DFT results

| Crystal | Symmetry | Theory | V/N [A^3/atom] | lab value |
|---|---|---|---|---|
| K2Sr2ThO5 | C2/m | r²SCAN | 17.7 | - |
| SrSn2Se4 | Ama2 | r2SCAN+rVV10 | 29.3 | SrSn2Se4 (Fdd2): volume = 28.99 Å³/atom (293 K, diffraction) |
| AuSiSb | Cc | r2SCAN+D4 | 23.6 | - |
| Hg2SnF6 | C2/m | r2SCAN+rVV10 | 16.1 | - |
| Lu2Ge2O7 | P41212 | r²SCAN | 12.6 | volume = 12.57 Å³/atom (diffraction) |
| Sr3Tl2I2 | I4/mmm | r2SCAN+rVV10 | 35.3 | - |
| Ag3TeI | R3 | r2SCAN+rVV10 | 26.2 | - |
| BaI4 | P21 | r2SCAN+rVV10 | 43.6 | - |